First-principles data

formula; symmetry; system; experiment; functional; remark; result
CaPdAuGa₂; P4/nmm; (100) surface, t_film = 4.2 Å; -; GGA-PBEsol; doubtful; density of states within about 0.2 eV of the Fermi level 0.333 states/eV per atom
RuPt₅Pd₄; P4/mmm; (110) surface, t_film = 3.9 Å; -; HSE12s; -; density of states within about 0.2 eV of the Fermi level 0.886 states/eV per atom
rock-salt CrN; Fm3̄m; -; ordered moment = 2.4 μB (for Cr, in the orthorhombic phase below the Néel point, by neutron diffraction); rMS-RPBEl; not the ground state; "density of states within about 0.2 eV of the Fermi level 0.538 states/eV per atom; mean Fermi velocity 2.312 10⁵ m/s; spin polarisation near the Fermi level 81.51 %; largest spin moment on one atom 2.821 μB"
Au₃Ag; I4/mmm; -; -; r2SCAN+SOC; -; "density of states within about 0.2 eV of the Fermi level 0.269 states/eV per atom; mean Fermi velocity 12.18 10⁵ m/s"
Au₆Ag₂Zn₃; C2/m; (100) surface, t_film = 13.9 Å; -; r2SCAN+SOC; -; density of states within about 0.2 eV of the Fermi level 0.309 states/eV per atom
Mg₄ZnGa; -; (110)-oriented film, thickness ≈ 12 Å, Al substituted for the outermost Ga; -; HSE; -; density of states within about 0.2 eV of the Fermi level 0.381 states/eV per atom
PdAg4Sn; C2/m; (010) surface, 8.5 Å film; -; mBEEF; -; density of states within about 0.2 eV of the Fermi level 0.297 states/eV per atom
DyNi₂Si₂; I4/mmm; (100) surface, t_film = 3.9 Å; -; r²SCAN; doubtful: the cell isn't fully relaxed; "density of states within about 0.2 eV of the Fermi level 1.174 states/eV per atom; spin polarisation near the Fermi level -41.76 %; largest spin moment on one atom 4.679 μB"
Sc₂NiAl₄Ge₂; I4/mmm; -; -; GGA-PBEsol; -; "density of states within about 0.2 eV of the Fermi level 0.346 states/eV per atom; shear modulus (Hill average) 61.44 GPa; Young's modulus (Hill average) 153.7 GPa; elastic constant C11 190.8 GPa; elastic constant C12 57.29 GPa; elastic constant C13 52.65 GPa"
SrLaIr₂Ga₂; P3̄m1; (112̄0) surface, t_film = 8.6 Å; -; GGA-PBEsol; -; density of states within about 0.2 eV of the Fermi level 0.566 states/eV per atom
HfTaNiSi2; C2/m; (010) surface, 7.6 Å film; -; GGA-PBEsol; -; density of states within about 0.2 eV of the Fermi level 0.644 states/eV per atom
CaRuCuSi₂; I4̄m2; (100) surface, t_film = 9.9 Å; -; N12; -; density of states within about 0.2 eV of the Fermi level 0.531 states/eV per atom